Calculated properties

ordered W₀.₅Mo₀.₅S₂ (P6̄m2) | PET-OMAD-S+D3(BJ) (machine-learned potential) | atomic volume: 16.4 Å3/atom
MnFeAs (P-62m) | DFT (PBE) | atomic volume: 13.1 Å3/atom [measured: volume = 13.38 Å³/atom (diffraction)]
TiMo7 (C2/m), -1% uniaxial strain along [001] | DFT (LDA) | atomic volume: 14.9 Å3/atom
Ba2ZrTiS6 (P-3m1) | DFT (PBEsol) | atomic volume: 23.4 Å3/atom
Ni₂Ir₃Ru (P3m1) | DFT (PBE) | atomic volume: 13.4 Å3/atom
zinc telluride (ZnTe) (F4̄3m), -4.5% [110] uniaxial strain | DFT (PBE) | atomic volume: 28.8 Å3/atom [measured: unstrained ZnTe (F-43m): volume = 28.22 Å³/atom (diffraction)]
Sn₄Ge₃ (C2/m), under biaxial strain of -2.4% in the (010) plane | DFT (PBE) | atomic volume: 25.1 Å3/atom
TaPb₂LaO₆ (C2/m), under biaxial strain of +1.2% in the (001) plane | MACE-MPA-0 (machine-learned potential) | atomic volume: 15.9 Å3/atom
ferroelectric cesium dihydrogen phosphate, under biaxial strain of -1.6% in the (001) plane | DFT (r2SCAN) | atomic volume: 14.4 Å3/atom [measured: unstrained CsH2PO4 (P21): volume = 14.64 Å³/atom (diffraction)]
Ni₂Pt₂Co₂RuMn (P4/mmm), under biaxial strain of -2.4% in the (001) plane | SevenNet-0 (machine-learned potential) (remark: doubtful: it relaxed to a cell whose proportions differ from the given one's by over 8%) | atomic volume: 12.6 Å3/atom
GaIn₂As₃ (P3m1) | DFT (PBEsol) | atomic volume: 26.4 Å3/atom
Cd₂MgO₃ (P3̄m1) | DFT (PBE) | atomic volume: 12.3 Å3/atom